{"compound": "MgSnTe2", "space_group": "R-3m", "system": "at 0.5 GPa", "method": "BLYP", "electronic density of states near the Fermi level (within about 0.2 eV) [states/eV per atom]": 0.021}
{"compound": "tetragonal Ag₂YSi₂", "space_group": "I4/mmm, No. 139", "method": "optB88-vdW", "electronic density of states near the Fermi level (within about 0.2 eV) [states/eV per atom]": 0.213}
{"compound": "rhombohedral SnAu₂Sb", "space_group": "R3̄m, No. 166", "method": "optB88-vdW", "electronic density of states near the Fermi level (within about 0.2 eV) [states/eV per atom]": 0.501, "mean Fermi velocity ⟨vF⟩ [10⁵ m/s]": 9.478, "G_Hill [GPa]": 15.33, "E_VRH [GPa]": 42.77, "single-crystal elastic constant C11 [GPa]": 90.48, "single-crystal elastic constant C12 [GPa]": 49.83}
{"compound": "cubic perovskite FeBaO₃", "system": "+1.2% biaxial strain in the (111) plane", "method": "r2SCAN-L", "electronic density of states near the Fermi level (within about 0.2 eV) [states/eV per atom]": 0.229, "spin polarisation near the Fermi level [%]": -5.50, "highest spin magnetic moment among all atomic sites [μB]": 3.035, "E_strain [meV per atom]": 3.164, "direction-averaged in-plane stress σip (positive for tension) [GPa]": 3.799}
{"compound": "Hf2Mn", "space_group": "I4/mmm", "method": "mBEEF", "electronic density of states near the Fermi level (within about 0.2 eV) [states/eV per atom]": 1.035, "mean Fermi velocity ⟨vF⟩ [10⁵ m/s]": 3.250}
{"compound": "hexagonal VB₂", "system": "+3% shear strain between [0001] and [1-100]", "method": "LDA", "electronic density of states near the Fermi level (within about 0.2 eV) [states/eV per atom]": 0.390, "mean Fermi velocity ⟨vF⟩ [10⁵ m/s]": 5.031, "E_strain [meV per atom]": 5.325, "shear stress [GPa]": 7.562}
{"compound": "CrB-type VB", "system": "-1.2% biaxial strain in the (100) plane", "method": "r2SCAN+D3(BJ)", "electronic density of states near the Fermi level (within about 0.2 eV) [states/eV per atom]": 0.274, "mean Fermi velocity ⟨vF⟩ [10⁵ m/s]": 4.254, "E_strain [meV per atom]": 5.626, "direction-averaged in-plane stress σip (positive for tension) [GPa]": -8.617}
{"compound": "tetragonal Al₅Cu₄Rh", "space_group": "P4/m, No. 83", "method": "PBEsol", "electronic density of states near the Fermi level (within about 0.2 eV) [states/eV per atom]": 0.228, "G_Hill [GPa]": 64.86, "E_VRH [GPa]": 169.7, "single-crystal elastic constant C11 [GPa]": 239.9, "single-crystal elastic constant C12 [GPa]": 82.33, "single-crystal elastic constant C13 [GPa]": 122.7}
{"compound": "tetragonal PbMnAg₂Te₄", "space_group": "I4̄2m, No. 121", "method": "r2SCAN", "electronic density of states near the Fermi level (within about 0.2 eV) [states/eV per atom]": 0.411, "spin polarisation near the Fermi level [%]": 17.71, "highest spin magnetic moment among all atomic sites [μB]": 4.317}
{"compound": "tetragonal Zn₂Pt₂La", "space_group": "P4/mmm, No. 123", "method": "HSE06", "electronic density of states near the Fermi level (within about 0.2 eV) [states/eV per atom]": 0.389}
{"compound": "HfTi2O", "space_group": "Cmmm", "method": "r2SCAN", "electronic density of states near the Fermi level (within about 0.2 eV) [states/eV per atom]": 0.472, "mean Fermi velocity ⟨vF⟩ [10⁵ m/s]": 3.643, "direction-averaged Drude plasma frequency [eV]": 3.818, "ρ0λ averaged over transport directions [10⁻¹⁶ Ω m²]": 14.73}
{"compound": "GdTeSe2O", "space_group": "P4/nmm", "system": "+1.2% shear strain between [100] and [001]", "method": "HSE06", "electronic density of states near the Fermi level (within about 0.2 eV) [states/eV per atom]": 0.113, "spin polarisation near the Fermi level [%]": 0.22, "highest spin magnetic moment among all atomic sites [μB]": 6.943, "E_strain [meV per atom]": 0.198, "shear stress [GPa]": 0.227}
{"compound": "orthorhombic BiPd₃", "space_group": "Pmmn, No. 59", "system": "on the lattice of Pd3Sn", "method": "BLYP", "electronic density of states near the Fermi level (within about 0.2 eV) [states/eV per atom]": 0.537}
{"compound": "cubic Co₃Mn", "space_group": "Pm3̄m, No. 221", "method": "LAK", "electronic density of states near the Fermi level (within about 0.2 eV) [states/eV per atom]": 0.490, "mean Fermi velocity ⟨vF⟩ [10⁵ m/s]": 3.929, "spin polarisation near the Fermi level [%]": -59.56, "highest spin magnetic moment among all atomic sites [μB]": 3.744, "expt.": "Co0.75Mn0.25 (alloy, Fm-3m): ordered moment 0.6 μB (for Co, average moment)"}
{"compound": "rhombohedral TiSc₂N₂", "space_group": "R3̄m, No. 166", "system": "on the lattice of Sc2ZrN2", "method": "LDA", "electronic density of states near the Fermi level (within about 0.2 eV) [states/eV per atom]": 0.526}
{"compound": "orthorhombic Sn₃AgAu₄", "space_group": "Pmm2, No. 25", "system": "+1% uniaxial strain along [001]", "method": "rSCAN", "electronic density of states near the Fermi level (within about 0.2 eV) [states/eV per atom]": 0.370}
{"compound": "tetragonal Pd₂Ti", "space_group": "I4/mmm, No. 139", "method": "LDA", "electronic density of states near the Fermi level (within about 0.2 eV) [states/eV per atom]": 0.681, "mean Fermi velocity ⟨vF⟩ [10⁵ m/s]": 3.279}
{"compound": "cubic ordered Mg₀.₅Zn₀.₅Sr", "space_group": "Fm3̄m, No. 225", "system": "on the lattice of MgLa2Zn", "method": "WC", "electronic density of states near the Fermi level (within about 0.2 eV) [states/eV per atom]": 0.574, "mean Fermi velocity ⟨vF⟩ [10⁵ m/s]": 4.976}
{"compound": "orthorhombic Sn₂Ge₅C", "space_group": "Cmm2, No. 35", "method": "AM05+SOC", "electronic density of states near the Fermi level (within about 0.2 eV) [states/eV per atom]": 0.126}
{"compound": "tetragonal Al₂CoLaZn", "space_group": "P4/mmm, No. 123", "method": "PBEsol+SOC", "electronic density of states near the Fermi level (within about 0.2 eV) [states/eV per atom]": 0.334}
{"compound": "ZrPd3", "space_group": "Pm-3m", "method": "HSE06", "electronic density of states near the Fermi level (within about 0.2 eV) [states/eV per atom]": 0.341, "mean Fermi velocity ⟨vF⟩ [10⁵ m/s]": 2.949}
{"compound": "rhombohedral HgMn₄STe₄", "space_group": "R3m, No. 160", "system": "on the lattice of Mg4HgSTe4", "method": "PBEsol", "electronic density of states near the Fermi level (within about 0.2 eV) [states/eV per atom]": 0.382, "spin polarisation near the Fermi level [%]": -74.95, "highest spin magnetic moment among all atomic sites [μB]": 4.525}
{"compound": "cubic Cu₃SbS₄", "space_group": "P4̄3m, No. 215", "method": "r2SCAN", "electronic density of states near the Fermi level (within about 0.2 eV) [states/eV per atom]": 0.229}
{"compound": "cubic IrMn₃", "space_group": "Pm3̄m, No. 221", "method": "r2SCAN", "electronic density of states near the Fermi level (within about 0.2 eV) [states/eV per atom]": 0.843, "mean Fermi velocity ⟨vF⟩ [10⁵ m/s]": 4.004, "spin polarisation near the Fermi level [%]": 28.41, "highest spin magnetic moment among all atomic sites [μB]": 2.997, "expt.": "IrMn3 (L12 (AuCu3 type), Pm-3m): ordered moment 2.6 μB (for Mn)"}